Computed values

DFT (PBEsol) run on Sr2Cu3O4Br2 in I4/mmm, N substituting for O, 12.5% N (remark: doubtful) finished: DOS within ~0.4 eV of EF = 0.291 states/eV per atom, net spin magnetisation per cell = 1.111 Bohr magnetons, largest atomic spin magnetic moment = 0.543 Bohr magnetons
PET-MAD-S 1.6 (machine-learned potential) run on ordered Sc0.5Ga0.5N in P3m1, trigonal finished: atomic volume = 13 Å³/atom
DFT (PBE) run on cesium lead bromide (CsPbBr3) in I4/mcm, tetragonal, (100) facet, 4.2-Å-thick slab finished: ionization energy = 5.9 eV [experiment: CsPbBr3 (orthorhombic perovskite, Pnma): ionisation energy 6.53 eV (film, UPS with fitted band onset)]
PET-MAD-S 1.6 (machine-learned potential) run on Al2PSb in P3m1 finished: elastic stiffness coefficient c44 = 28.45 GPa